Calculated properties

Q: What does HSE03 give for a sheet of 3R-WS2 [R3m] (2 layers)?
A: The calculated VBM–CBM gap is 1.77 eV.
Measurements on WS2 (R3m) find a band gap of 2.38 eV (nanostructure, 1 layer, 295 K, scanning tunnelling spectroscopy).

Task: estimate the DFT (LDA) result for the (110) surface of rock-salt TaC [Fm-3m] (7.9 Å film) (remark: doubtful: it includes the strain energy of another functional's geometry).
Answer: γ_surf 3.82 J m-2
Experiment gives TaC (phase not stated) a mean surface energy of 1.29 J/m² (1373 K).